Simulation summary

CuPd2 (No. 194) by HSE => calculated VBM–CBM gap 0.00 eV
HgTe2Tl2 (No. 11) by HSE => calculated VBM–CBM gap 0.00 eV
lithium fluoride (No. 225), biaxially strained by +1.6% in the (110) plane by HSE => calculated VBM–CBM gap 11.19 eV; vs measured: unstrained LiF (NaCl structure, Fm-3m): band gap 13.6 eV
Mo2S8TaW (No. 156), biaxially strained by +1% in the (0001) plane by HSE06+D3(BJ) => calculated VBM–CBM gap 0.00 eV
CuMoNiTi3 (No. 139) by HSEsol => calculated VBM–CBM gap 0.00 eV
AlAsInP3Sb2 (No. 38) by HSE => calculated VBM–CBM gap 0.00 eV
In2NP4Sc3 (No. 8) by HSE12s => calculated VBM–CBM gap 0.00 eV
ScBrI2 (C2/m) by TASK => calculated VBM–CBM gap 2.08 eV
Al5Ti3 (No. 42) by SCAN => calculated VBM–CBM gap 0.00 eV
selenium monosulfide (No. 1), biaxially strained by -1.5% in the (010) plane by HSE06+D3 => calculated VBM–CBM gap 2.61 eV
Ba2Ca2GeSe8Si (No. 6) by GW (G₀W₀@r²SCAN) => calculated VBM–CBM gap 3.24 eV
Al4GaInP6 (No. 156) by HSE => calculated VBM–CBM gap 1.94 eV
tantalum pentoxide (No. 65), shear strain of +3.6% between the [100] and [010] directions by GGA-PBEsol => calculated VBM–CBM gap 2.16 eV; vs measured: unstrained Ta2O5 (phase not stated): band gap 4.2 eV (300 K)
Ca2SnTe3 (No. 71), +2% uniaxial strain parallel to [010] by GGA-PBEsol => calculated VBM–CBM gap 1.11 eV
CoNi3 (No. 12) by HSE (remark: doubtful: the cell isn't fully relaxed) => calculated VBM–CBM gap 0.00 eV
As2BrCISr2 (No. 8) by HISS+SOC => calculated VBM–CBM gap 1.82 eV
HfLi2Zr (No. 99), at the lattice parameters of HfZrAg2 by WC => calculated VBM–CBM gap 0.00 eV
Na3LiSr2O4 (Cm), -2% biaxial strain in the (100) plane by HSE => calculated VBM–CBM gap 4.43 eV
Ge2MoSiTi3W2 (No. 38) by HSE => calculated VBM–CBM gap 0.00 eV
ClO2Rb (No. 63) by GGA-PBEsol => calculated VBM–CBM gap 2.31 eV
Au5BiF8 (No. 12) by GGA-PBEsol => calculated VBM–CBM gap 0.62 eV
Pb5Se4Te (No. 160) by r²SCANh+SOC => calculated VBM–CBM gap 1.14 eV
MgS2Zn (No. 115), biaxially strained by +1% in the (001) plane by HSE => calculated VBM–CBM gap 3.63 eV
SSeW (No. 164), biaxially strained by -0.8% in the (0001) plane by GW (G₀W₀@HSE06) => calculated VBM–CBM gap 1.45 eV; vs measured: SSeW (P3m1): optical gap 1.9 eV (film, 1 layer, 0 K, photoluminescence)
Al4As2InP3 (No. 119) by r²SCAN+SOC => calculated VBM–CBM gap 1.50 eV
Al2LaRh3 (No. 191) by HSE => calculated VBM–CBM gap 0.00 eV
Be2Se3Te2Zn3 (No. 160) by DD-PBE0+SOC => calculated VBM–CBM gap 1.44 eV
HfVF6 (Fm-3m), on the lattice of HfNbF6 by r²SCAN => calculated VBM–CBM gap 2.74 eV
Ag2BrH6IN2 (No. 6) by r²SCAN+D3(BJ) => calculated VBM–CBM gap 2.58 eV
strontium nitride hydride (No. 160), at the lattice parameters of Ba2NH by DD-RSH-CAM => calculated VBM–CBM gap 3.04 eV
Cd4SSeTe2 (No. 160), biaxially strained by -1% in the (0001) plane by DFT-LDA => calculated VBM–CBM gap 0.00 eV
V4Cr (R-3m), +1.5% shear strain between [11-20] and [0001] by HSE => calculated VBM–CBM gap 0.00 eV